SCAN gives NiPt3Zr4Ge4 (#160) a harmonic mean of the directional hole effective masses of 0.478 mₑ. revPBE+D3(BJ) predicts that a 2D sheet of ordered In0.75Ga0.25Se0.75S0.25 (-1.2% in-plane biaxial strain) has an ionisation energy of 5.91 eV. PBEsol predicts that AgLaO2 (#166) (at 10 gigapascals) has a relative volume change of -7.921 %. revPBE+D3(BJ) gives montroydite (HgO) (Pnma) a volume per atom of 17.0 Å³ per atom. Experiment gives it a volume of 16.07 Å³/atom (diffraction).